DFT results

At the GGA-PBEsol level, InTe-II (-1% uniaxial strain along [110]) shows a volume per atom of 29 Å³ per atom. Measurements on unstrained InTe (Fm-3m) find a volume of 29.22 Å³/atom (diffraction).

At the r²SCAN level, Co₆MoTi (Fm3̄m) shows a volume per atom of 11 Å³ per atom.

At the r²SCAN level, Al₄FeMnMo₆C₄ (Cm) (remark: doubtful) shows a volume per atom of 13 Å³ per atom.

According to MACE-MPA-0 (machine-learned potential), VNi (P4/mmm) (-0.5% uniaxial strain along [001]) has a volume per atom of 12 Å³ per atom.